In the lab, Fe2Se3O9 (P63/m) shows a volume of 14.04 Å³/atom (293 K, diffraction). vdW-DF-cx gives hexagonal Fe2Se3O9 (P63/m) a volume of 14.0 Å³/atom.
DFT-PBE gives triclinic MnCu6La4S10 (P-1) (remark: in its own antiferromagnetic order) a net spin moment of 0.00 μB per atom.
RPBE gives cubic Al2Mg3Si3O12 (Ia-3d) (remark: without LO-TO splitting) a highest optical phonon frequency at Γ of 1001 cm^-1.
When CdS (P63mc) is measured, the zone-centre LO phonon is 304 cm⁻¹ (wurtzite, A1). PBE+D3 predicts that wurtzite CdS has a frequency of the highest optical mode at Γ with LO–TO splitting of 294 cm^-1.